DFT results

formula, space group, system, theory, remark, result, measured
ordered Si0.5Ge0.25Sn0.25, "P3m1, #156", -, PBEsol, -, lattice parameter along the a axis 4.044 Å; unit-cell parameter c 6.745 Å; mass per unit volume 4.302 g/cm^3; average distance from each atom to its closest neighbor 2.450 Å; minimum interatomic distance excluding H atoms 2.401 Å, -
In4PAs2Sb, "Pmm2, #25", -, PBEsol+D3(BJ), -, computed highest occupied to lowest unoccupied eigenvalue gap 0.000 eV, -
BiSbSeTe2, "R3m, #160", "nanosheet, 2 monolayers", revPBE+D3(BJ), doubtful, electron affinity (EA) 4.23 eV, -
zinc-blende GaP, "F-43m, #216", "germanium atom occupying a phosphorus lattice site, 1/16 substitution", PBE, -, lattice parameter along the a axis 5.526 Å; average distance from the impurity site to the 4 nearest atoms 2.431 Å; lattice volume change on a per-atom basis 0.901 %, -
β-SrSi2, I41/amd, "Ba substituting for Sr, 1 in 10", PBEsol, -, ΔE_sub 0.11 eV, -
tetragonal CuZr2, -, "(110)-oriented surface, thickness t = 4.5 Å", LDA, doubtful: it includes the strain energy of another functional's geometry, surface energy 1.94 J/m^2, -
Hf2Pd, "I4/mmm, #139", "(100)-oriented surface, thickness t = 8.2 Å", BLYP, doubtful: it includes the strain energy of another functional's geometry, surface energy 1.70 J/m^2, -
IrPd2NiGe2, P-4m2, -, PET-OMat-S (machine-learned potential), -, formation enthalpy -0.39 eV per atom, -
Ta2Se, "P4/nmm, #129", "(100)-oriented surface, thickness t = 6.7 Å", PBE, -, D(E) averaged from about 0.2 eV below to about 0.2 eV above EF 0.929 states/eV per atom, -
ordered In0.75Ga0.25P, "Cm, #8", "neutral antisite indium on the gallium sublattice, 32-atom host supercell", HSE06, doubtful, computed widest band gap in the vicinity of the Fermi level 1.527 eV, "In0.75Ga0.25P (P63mc): band gap 1.6 eV (nanostructure, 10 K, photoluminescence assigned to band-to-band emission)"
GePbCSn, "P3m1, #156", "(11-20)-oriented surface, thickness t = 8.1 Å", LDA, doubtful: it includes the strain energy of another functional's geometry, surface energy 0.62 J/m^2, -
Sn2Sc2Te5, Cm, -, PET-MAD-S 1.6 (machine-learned potential), -, formation enthalpy -0.87 eV per atom, -